DFT results

HgZn2Te3 (Cc) / G0W0 with the Wannier-Mott model (from r2SCAN) (remark: with the binding by the Wannier-Mott model) / calculated optical energy gap from BSE on top of G0W0: 1.55 eV / energy of the lowest-lying direct excitonic state at the G₀W₀+BSE level: 1.55 eV
hexagonal yttrium indium oxide (P6₃cm) / G0W0 with the Bethe-Salpeter equation (from r2SCAN) (remark: estimated for the indirect exciton, with the direct one at 4.01 eV) / calculated optical energy gap from BSE on top of G0W0: 3.67 eV [lab value: band gap = 3.8 eV (powder, diffuse reflectance edge)]
orthorhombic perovskite zinc metagermanate / G0W0 with the Bethe-Salpeter equation (from r2SCAN) / calculated optical energy gap from BSE on top of G0W0: 4.26 eV / energy of the lowest-lying direct excitonic state at the G₀W₀+BSE level: 4.26 eV / calculated binding energy of the exciton associated with the optical gap: 0.19 eV
TiMg₆O₈ (Fm3̄m) / G0W0 with the Bethe-Salpeter equation (from r2SCAN) / calculated optical energy gap from BSE on top of G0W0: 4.75 eV / energy of the lowest-lying direct excitonic state at the G₀W₀+BSE level: 4.78 eV / calculated binding energy of the exciton associated with the optical gap: 1.95 eV